- TlFeInO3 (space group Pnma): PBE+U ΔE_f -1.4 eV atom⁻¹
- monoclinic CrMn6SbO12 (space group C2/m): PBE+U maximum atom-resolved spin moment 4.010 Bohr magnetons
- tetragonal Ti2Pt2GeSi (space group P-4m2): PW91 frequency of the lowest Γ-point optical mode (negative values denote imaginary frequencies) 110.5 cm⁻¹
- Sc8InGaAl2N12 (space group P-1), -4.5% biaxial strain in the (001) plane: DFT (r2SCAN) (remark: without LO-TO splitting) maximum zone-center phonon frequency (no LO-TO splitting) 784 cm⁻¹
- orthorhombic ordered GaP0.25As0.75 (space group Amm2), biaxial ε_∥ = +1.5%, (001) plane: DFT (r2SCAN) length of lattice vector a 4.030 Å, b-axis length 8.057 Å, cell length c 11.07 Å, ρ 4.939 g/cm3, average nearest-neighbor distance 2.423 Å, minimum first-shell coordination distance d_min of P 2.397 Å
- TaV2 Laves phase (space group Fd-3m), ε_[001] = +2%, uniaxial: DFT (PBEsol) volume 15 Å³ per atom [experiment: unstrained TaV2 (Fd-3m): volume 15.29 Å³/atom (diffraction)]
- cubic Ga (space group Fm-3m): DFT (r2SCAN) DOS within ~0.2 eV of E_F 0.374 states/eV per atom, relative energy E_rel (reference: Cmce structure) 134.2 meV atom⁻¹
- trigonal InBNP (space group P3m1): DFT (r2SCAN) frequency of the lowest Γ-point optical mode (negative values denote imaginary frequencies) 134.7 cm⁻¹